Formula, Symmetry, Theory, V/N [Å³ per atom], measured
Nb3VO6(SO4)4, P1, r²SCAN+rVV10, 12.7, -
Li2MgBr4, "Fmmm, No. 69", r²SCAN+rVV10, 22.9, -
CsAg, "Cmcm, No. 63", HSE06+D3, 41.5, -
Zr10C9, "C2/c, No. 15", DFT-r2SCAN, 13.8, -
Ta9S5, Aem2, DFT-r2SCAN, 18.0, -
Ir3ZnGa2, "P-3m1, No. 164", revTPSS, 13.5, -
Rb2ThTi2O7, "I4/mmm, No. 139", DFT-r2SCAN, 14.1, -
SrLa6Zr7N14, "R-3, No. 148", DFT-r2SCAN, 14.6, -
keatite (SiO2), P43212, DFT-r2SCAN, 13.6, volume = 13.34 Å³/atom (diffraction)
HfFe2Si2, I4/mmm, DFT-r2SCAN, 14.0, -
Pt6Cu5As, "Immm, No. 71", DFT-r2SCAN, 13.8, -
PbSi2O5, "Pnma, No. 62", DFT-r2SCAN, 14.6, -
CsThSbTe, R3m, r²SCAN+rVV10, 41.5, -
Ba3MgSi2O8, "P-3m1, No. 164", PBE0, 14.2, -
Li2PbMgSn2O8, P43212, DFT-r2SCAN, 12.3, -
Sn2(OH)Cl2F3, "P1, No. 1", r²SCAN+rVV10, 17.1, -
GaAl12, "R-3m, No. 166", DFT-r2SCAN, 16.0, -
Tl4WO5, P4/n, DFT-r2SCAN, 18.2, -
BaSr2Mg2Cu2P4, P-3, DFT-HSE06, 22.7, -
Ag2S, Cmcm, r²SCAN+rVV10, 19.4, Ag2S (P21/c): volume = 18.93 Å³/atom (diffraction)
Sc2Al2Te5, "P63/mmc, No. 194", r²SCAN+D4, 29.8, -
CaAl2SiO6, C2, DFT-r2SCAN, 10.5, -
Cs2AgSeCl, "Cmc21, No. 36", optB86b-vdW, 34.0, -
Hf2Si2SbTe, P4/nmm, r²SCAN+rVV10, 20.8, -